Calculated properties

| Formula | Space group | Case | Theory | Remark | Result | lab value |
|---|---|---|---|---|---|---|
| potassium metaarsenate | P-1 | - | DFT-r2SCAN | - | average volume per atom 17.6 Å3/atom | KAsO3 (P21/c): volume = 17.18 Å³/atom (100 K, diffraction) |
| Sc3BO6 | Cmc21 | - | DFT-HSE06 | - | calculated lowest direct bandgap 5.70 eV; crystallographic density D_x 3.99 g/cm³; formation energy with respect to competing phases 61 meV atom⁻¹ | - |
| Rb2GeP2 | Ibam | - | Boltzmann equation in r²SCAN+rVV10 | - | coherence fraction κ_C/(κ_P + κ_C) at 300 K from r2SCAN BTE calculations 5.49 %; max-to-min anisotropy ratio of the phonon thermal conductivity at 300 K from r²SCAN BTE calculations 3.89; smallest principal value of the lattice thermal conductivity tensor at 300 K from the Boltzmann transport equation with r²SCAN 0.87 W/m·K; r2SCAN BTE mode-averaged phonon linewidth normalized by frequency at 300 K 2.95 %; isotropically averaged lattice contribution to the thermal conductivity at 300 K (vdW-corrected r2SCAN) 1.82 W/m·K | - |
| beryllium carbide | Fm-3m | - | DFT-r2SCAN | - | crystallographic density D_x 2.47 g/cm³; formation energy with respect to competing phases -289 meV atom⁻¹; cohesive energy (E_coh) 5.36 eV per atom | density = 2.437 g/cm³ (CaF2 type, X-ray), cohesive energy = 5.12 eV per atom (cubic, atomization energy from thermochemical data at 298 K) |
| CsSbS2 | P21/c | - | DFT-HSE06 | - | calculated lowest direct bandgap 2.79 eV | - |
| RbAu2AsS4 | I222 | - | r²SCAN+rVV10 | - | magnetic moment per atom 0.00 μ_B/atom | - |
| Ca3Mg5Si8O24 | P1 | - | DFT-HSE06 | - | calculated band gap E_g 6.74 eV | - |
| Co4ZnGa11 | P2/m | - | DFT-r2SCAN | - | bulk modulus B_0 114 GPa | - |
| Sc5Zr5Ga6 | Amm2 | - | r²SCAN, from the optical spectrum | - | plasma frequency of the conduction electrons 1.51 eV | - |
| Hg2W3O8 | P63mc | - | r²SCAN+U | - | G-modulus 39 GPa; elastic modulus (E) 109 GPa | - |
| chalcopyrite zinc germanium arsenide | - | - | perturbation theory (r²SCAN) | - | high-frequency dielectric constant ε_∞ used in the AMSET calculation 13.5 | - |
| BeSnAsP | Cc | (11-1) surface | r²SCAN+rVV10 | may be polar | specific surface energy 1.17 J/m^2 | - |
| La6Fe9Al4As | I4/mcm | - | DFT-r2SCAN | the magnetic order is undecided | magnetic moment per atom 0.00 μ_B/atom | - |
| BaCu4As2 | R-3m | - | r²SCAN, from the Fermi surface | - | mean plasma energy ħω_p from r²SCAN 2.78 eV | - |
| chalcopyrite BeSnAs2 | - | - | Boltzmann equation in r²SCAN | - | coherence fraction κ_C/(κ_P + κ_C) at 300 K from r2SCAN BTE calculations 0.41 %; max-to-min anisotropy ratio of the phonon thermal conductivity at 300 K from r²SCAN BTE calculations 1.11; smallest principal value of the lattice thermal conductivity tensor at 300 K from the Boltzmann transport equation with r²SCAN 24.04 W/m·K; r2SCAN BTE mode-averaged phonon linewidth normalized by frequency at 300 K 0.27 %; r2SCAN direction-averaged lattice thermal conductivity κ_L at 300 K 25.8 W/m·K | - |
| chalcopyrite NaPN2 | - | - | DFT-HSE06 | - | calculated lowest direct bandgap 6.32 eV | - |